DFT results

ZrN [Fm-3m, #225], constrained to the TiN lattice; PBEsol; ρ(300 K): 4.8 μΩ-cm [observed: unstrained ZrN (cubic (A1), Fm-3m): resistivity = 13.6 μΩ cm]
alpha-Hf, pressure: 4 GPa; r²SCAN; ρ(300 K): 25.9 μΩ-cm [observed: Hf (P63/mmc) at ambient pressure: resistivity = 30.6 μΩ cm (bulk)]
AlB2-type ZrB2; r²SCAN; ρ(300 K): 5.1 μΩ-cm [observed: resistivity = 9.2 μΩ cm (298 K)]
blue gold (In2Au), +1% axial strain in the [001] direction; PBEsol; ρ(300 K): 7.8 μΩ-cm [observed: unstrained In2Au (Fm-3m): resistivity = 6.3 μΩ cm (273 K)]
antiperovskite Sc3InN [Pm-3m]; PBEsol; ρ(300 K): 20.0 μΩ-cm
B2 AuLu; r²SCAN; ρ(300 K): 18.0 μΩ-cm
B2 ZnY; PBEsol; ρ(300 K): 65.0 μΩ-cm [observed: resistivity = 30 μΩ cm (β' (ordered beta-brass type), single crystal, 298 K, approximate value)]
CuRh [P3m1, #156]; PBEsol; ρ(300 K): 11.6 μΩ-cm
B1 HfC; r²SCAN; ρ(300 K): 13.1 μΩ-cm [observed: resistivity = 37 μΩ cm (295 K, handbook value)]
WMoC [P3m1], on the lattice of HfMoC; PBEsol; ρ(300 K): 21.3 μΩ-cm
ordered Hf0.75Ti0.25N [Pm-3m, #221]; r²SCAN; ρ(300 K): 22.5 μΩ-cm
rock-salt YS [Fm-3m]; PBEsol (remark: doubtful); ρ(300 K): 19.5 μΩ-cm
OsO2 [P42/mnm], +3% biaxial strain in the (001) plane, other dimensions held; PBEsol (remark: doubtful); ρ(300 K): 58.7 μΩ-cm [observed: unstrained OsO2 (P42/mnm): resistivity = 15 μΩ cm (295 K)]
Zr2Ga [I4/mcm]; PBEsol; ρ(300 K): 38.1 μΩ-cm
TiTaGe2Si2 [F222, #22]; PBEsol; ρ(300 K): 14.8 μΩ-cm
B32 AlLi; r²SCAN; ρ(300 K): 39.3 μΩ-cm [observed: resistivity = 10 μΩ cm (NaTl type, approximate value)]